Computed values

DFT-PBEsol predicts that CsRbBrI in I4/mmm has a volume per atom of 40 A^3/atom.
DFT (LDA) gives ordered SnSe0.5S1.5 in #1 a volume per atom of 26 A^3/atom.
PET-OMat-S (machine-learned potential) gives AsBiCaZn2 in #156 a volume per atom of 25 A^3/atom.
SevenNet-l3i5 (machine-learned potential) predicts that potassium sodium niobate in #146 has a volume per atom of 13 A^3/atom.
PBE+D3(BJ) predicts that SSeZr in #156 has a volume per atom of 23 A^3/atom.
PET-OMat-S (machine-learned potential) gives InMgNi2Zr in #65 a volume per atom of 17 A^3/atom.
DFT (r2SCAN) predicts that Al2AsSb in P3m1 has a volume per atom of 26 A^3/atom.
optB88-vdW gives SrCaTi2O6 in Fm-3m a volume per atom of 12 A^3/atom.
SevenNet-l3i5 (machine-learned potential) gives ordered Ge0.5Sn0.5O2 in #5 a volume per atom of 21 A^3/atom.
PET-OMat-S+D3(BJ) (machine-learned potential) gives ordered WS0.5Se1.5 in #12 a volume per atom of 19 A^3/atom.
PET-MAD-S 1.6 (machine-learned potential) gives zinc-blende GaN in F-43m a volume per atom of 11 A^3/atom. In the lab, GaN (P63mc) shows a volume of 11.52 Å³/atom (diffraction).
PBE+D3(BJ) gives ordered CdTe0.25Se0.75 in #215 a volume per atom of 30 A^3/atom.
PBE+D3(BJ) gives PdS3Se3Ta2 in #8 a volume per atom of 20 A^3/atom.
DFT-PBEsol gives AgCu3O2 in #64 a volume per atom of 14 A^3/atom.
DFT-PBEsol predicts that Ge2MoRu in #4 has a volume per atom of 15 A^3/atom.
DFT-PBEsol predicts that GeNiPdSi in #26 has a volume per atom of 14 A^3/atom.